Computed values

rhombohedral GaN2Sc (No. 166), +0.8% uniaxial deformation along [11-20] | DFT (PBEsol) | computed band gap: 1.38 eV
ScTaP2 (R-3m) | HSEsol+SOC | computed band gap: 0.00 eV
tetragonal AlCu2Ir (No. 99) | DFT (PBEsol) | computed band gap: 0.00 eV
CaCo2SiSn (I4mm) | HISS | computed band gap: 0.00 eV
PbSnO3 (C2/m) | r2SCAN+rVV10 | computed band gap: 2.11 eV; vs expt.: PbSnO3 (Fd-3m): band gap = 2.8 eV (powder, UV-vis diffuse reflectance)
tetragonal Al2AuNi3Ti2 (No. 115) | hybrid DFT (HSE06) | computed band gap: 0.00 eV
CoGe2 (Cmce), +5.4% shear strain between [001] and [100] | HISS | computed band gap: 0.00 eV; vs expt.: unstrained CoGe2 (phase not stated): band gap = 0 eV (metallic, no gap)
tetragonal Ga2S2Se (No. 109) | PBEsol+SOC | computed band gap: 2.28 eV
monoclinic GaIn3P2Sb2 (No. 5) | hybrid DFT (HSE06) | computed band gap: 0.83 eV
Ge5Si2C (P3m1), +1.5% uniaxial strain along [11-20] | DFT (PBEsol) | computed band gap: 0.00 eV
tetragonal OZr2 (No. 136) | hybrid DFT (HSE06) | computed band gap: 0.00 eV
monoclinic Ag2O6TeZn2 (No. 12) | hybrid DFT (HSE06) | computed band gap: 1.98 eV
orthorhombic MgTe (No. 59) | DD-RSH-CAM | computed band gap: 3.72 eV; vs expt.: MgTe (phase not stated): band gap = 3.49 eV
Ag4O3 (I41/amd), on the lattice of Cu4O3 | DFT (r2SCAN) | computed band gap: 0.00 eV
monoclinic Al3GaN4 (No. 8), biaxial ε∥ = -1.5%, (001) plane | r2SCAN+D3(BJ) | computed band gap: 4.25 eV; vs expt.: Al0.75Ga0.25N (alloy, wurtzite, P63mc): band gap = 5.25 eV (film, 300 K, deep-UV photoluminescence)
Al6P5As (C222) | hybrid DFT (HSE06) | computed band gap: 2.16 eV
tetragonal MoO6Y2 (No. 121) | B1WC | computed band gap: 5.07 eV
hexagonal SeTe2 (No. 186), +2% uniaxial deformation along [1-100] | DFT (LDA) | computed band gap: 0.30 eV
cubic LaMg3 (No. 221) | hybrid DFT (HSE06) | computed band gap: 0.00 eV; vs expt.: LaMg3 (Fm-3m): band gap = 0 eV (a metal, no gap)
tetragonal GaNi8 (No. 139) | hybrid DFT (HSE06) | computed band gap: 0.00 eV
tetragonal BrClCs2 (No. 123) | DFT (LDA) | computed band gap: 4.38 eV
ZrPd3B (Pm-3m) | DFT (r2SCAN) | computed band gap: 0.00 eV
Zn3Si5 (R-3m) | DFT (PBEsol) | computed band gap: 0.00 eV
trigonal F6K2Sn (No. 162) | DFT (r2SCAN) | computed band gap: 6.47 eV